Compound	Space group	System	Method	Remark	ω_max(Γ) [cm⁻¹]	experimental value
Fe2PtPd	P4/mmm, no. 123	+1.6% (001) biaxial strain	HSE06	without LO-TO splitting	229	-
Sc2Mn3Fe	R-3m, no. 166	-	PBEsol	without LO-TO splitting	334	-
MgZn2Te3	P31m, no. 157	-	PBEsol	without LO-TO splitting	257	-
Mn2Co3Al	Cmmm, no. 65	-	HSE06	doubtful; without LO-TO splitting	325	-
MgY2Cu	P4/mmm, no. 123	-	HSE06	without LO-TO splitting	222	-
stibnite antimony trisulfide	-	(001) plane strained biaxially by +4.5%, remaining dimensions unchanged	rVV10	without LO-TO splitting	309	-
rock salt zinc oxide	-	[001] axis strained uniaxially by -0.75%	PBEsol	without LO-TO splitting	263	ZnO (P63mc): highest zone-centre phonon = 552 cm⁻¹ (the silent B1 mode, at 10 K, by inelastic neutron scattering, on a single crystal)
Hf3ZrCN3	Pm-3m, no. 221	-	PBEsol	without LO-TO splitting	577	-
AgY2ScC	P4/mmm, no. 123	-	PBEsol	without LO-TO splitting	444	-
Ba2AlTaO6	Fm-3m	on the lattice of Sr2AlTaO6	r2SCAN	without LO-TO splitting	860	-
CaAuLi	Imm2, no. 44	P = 6 GPa	PET-OMat-S (machine-learned potential)	without LO-TO splitting	417	-
Mg3Nb2O8	C2/m, no. 12	[001] axis strained uniaxially by -1.5%	PBEsol	without LO-TO splitting	844	-
Na2In2TeSe3	C2, no. 5	-	HSE06	without LO-TO splitting	210	-
MgSc2GeO6	R3, no. 146	in the MgSc2SnO6 lattice	r2SCAN	without LO-TO splitting	610	-
Ta2GaB	R3m	on the lattice of Ta2GaC	HSE06	without LO-TO splitting	754	-
In5P2AsSb2	R3m, no. 160	-	MACE-MPA-0 (machine-learned potential)	without LO-TO splitting	310	-